Cl (Cmce); PET-OMAD-S+D3(BJ) (machine-learned potential) (remark: doubtful: it relaxed to a cell whose proportions differ from the given one's by over 8%; without LO-TO splitting); ω_max(Γ) 467 1/cm; vs experimental value: highest zone-centre phonon 540 cm⁻¹ (15 K, Raman spectroscopy)
Ti3Cu2 (I4/mmm), at 2 GPa; r2SCAN (remark: without LO-TO splitting); ω_max(Γ) 301 1/cm
HfTiCu (P4/mmm); PET-OMat-S (machine-learned potential) (remark: without LO-TO splitting); ω_max(Γ) 252 1/cm
Ca3CoC4 (C2/m); PBEsol (remark: without LO-TO splitting); ω_max(Γ) 1625 1/cm
NiCoO2 (R-3m); MACE-MPA-0 (machine-learned potential) (remark: without LO-TO splitting); ω_max(Γ) 590 1/cm
Mg2CdHgTe4 (P3m1), biaxially strained by +2% in the (0001) plane; HSE06 (remark: without LO-TO splitting); ω_max(Γ) 258 1/cm
MgB2SiO6 (R-3); r2SCAN (remark: without LO-TO splitting); ω_max(Γ) 1266 1/cm
VTaCSe2 (P3m1); HSE06+D3(BJ) (remark: without LO-TO splitting); ω_max(Γ) 632 1/cm
GaAl3As3Bi (R3m); r2SCAN (remark: without LO-TO splitting); ω_max(Γ) 370 1/cm
LaCuSi (P63/mmc), -1.5% uniaxial strain along [11-20]; PET-OMat-S (machine-learned potential) (remark: without LO-TO splitting); ω_max(Γ) 286 1/cm
PtSeTe (C2/m), +2.25% [010]/[001] shear strain; rVV10 (remark: without LO-TO splitting); ω_max(Γ) 193 1/cm
InBi (P4/nmm), biaxially strained by +2.4% in the (001) plane; r2SCAN (remark: doubtful: it relaxed to a cell whose proportions differ from the given one's by over 8%; without LO-TO splitting); ω_max(Γ) 128 1/cm
SrIrZn (P-6m2); PET-OMat-S (machine-learned potential) (remark: without LO-TO splitting); ω_max(Γ) 222 1/cm
Li4AuI2Cl (P2/m); r2SCAN (remark: without LO-TO splitting); ω_max(Γ) 354 1/cm
CO2 (Pa-3); PET-OMAD-S+D3(BJ) (machine-learned potential) (remark: without LO-TO splitting); ω_max(Γ) 2372 1/cm; vs experimental value: CO2 (alpha-CO2 (cubic), Pa-3): highest zone-centre phonon 2344 cm⁻¹ (film, 65 K, infrared transmission spectroscopy)
La2MnCoSi6 (Amm2), biaxially strained by -0.75% in the (001) plane; r2SCAN (remark: without LO-TO splitting); ω_max(Γ) 390 1/cm